Calculated properties

We ran r2SCAN+rVV10 on La7Fe2Bi3 in Cmmm and found that its atomic volume is 29.3 Å³ per atom.

We ran r2SCAN meta-GGA on Pd4Te in P-42_1c, #114 and found that its atomic volume is 17.2 Å³ per atom.

When KThP3O10 in P2_12_12_1, #19 is calculated with r2SCAN meta-GGA, the atomic volume is 14.1 Å³ per atom.

We ran r2SCAN+U on Sr2BiFeO5 in Cmc2_1, #36 and found that its atomic volume is 15.7 Å³ per atom.

We ran r2SCAN meta-GGA on Fe5Pt in Cmmm, #65 and found that its atomic volume is 12.5 Å³ per atom.

We ran r2SCAN meta-GGA on Cs2KPdF6 in I4/mmm, #139 and found that its atomic volume is 19.1 Å³ per atom.

We ran r2SCAN+U on Cs2TlUCl6 in Pmmn, #59 and found that its atomic volume is 39.8 Å³ per atom.

When RbIn4Br5 in I4/m, #87 is calculated with r2SCAN+rVV10, the atomic volume is 36.1 Å³ per atom.

We ran r2SCAN+rVV10 on RbSrDyCl6 in P-31c, #163 and found that its atomic volume is 33.6 Å³ per atom.

When Cs3CeTh2Se6 in C2/m, #12 is calculated with r2SCAN+rVV10, the atomic volume is 33.8 Å³ per atom.

When Sc2Ru5B2As in P4/mbm, #127 is calculated with r2SCAN meta-GGA, the atomic volume is 13.0 Å³ per atom.

When SrCoGe2 in Cmcm, #63 is calculated with r2SCAN meta-GGA, the atomic volume is 19.4 Å³ per atom.

We ran r2SCAN meta-GGA on BaMg9Au3 in C2/m, #12 and found that its atomic volume is 22.1 Å³ per atom.

When Sb4Te3 in R-3m, #166 is calculated with r2SCAN+rVV10, the atomic volume is 32.2 Å³ per atom. In the lab, it shows a volume of 31.50 Å³/atom (293 K, diffraction).

We ran r2SCAN+rVV10 on RbTlPb2I6 in R3, #146 and found that its atomic volume is 46.1 Å³ per atom.

We ran r2SCAN+U on Sr2YCu2FeO7 in Ima2, #46 and found that its atomic volume is 13.0 Å³ per atom.

When CsNpSn2Br8 in P-1, #2 is calculated with r2SCAN+rVV10, the atomic volume is 37.0 Å³ per atom.

We ran r2SCAN+rVV10 on Ba4PuCl10 in I4/m, #87 and found that its atomic volume is 31.1 Å³ per atom.

When Bi(SeO3)Br in P212121 is calculated with r2SCAN meta-GGA, the atomic volume is 19.5 Å³ per atom.

We ran r2SCAN meta-GGA on Y3Mg9Ag2 in Immm and found that its atomic volume is 23.9 Å³ per atom.

When RbK3(SeO4)2 in P-3m1 is calculated with r2SCAN meta-GGA, the atomic volume is 18.7 Å³ per atom.

When CaRhAl5 in P4/mmm, #123 is calculated with r2SCAN meta-GGA, the atomic volume is 18.1 Å³ per atom.

We ran r2SCAN meta-GGA on SiO2 in C2/c and found that its atomic volume is 17.9 Å³ per atom. In the lab, it shows a volume of 17.22 Å³/atom (diffraction).

When Cs5OsO6 in C2/m is calculated with r2SCAN meta-GGA, the atomic volume is 21.9 Å³ per atom.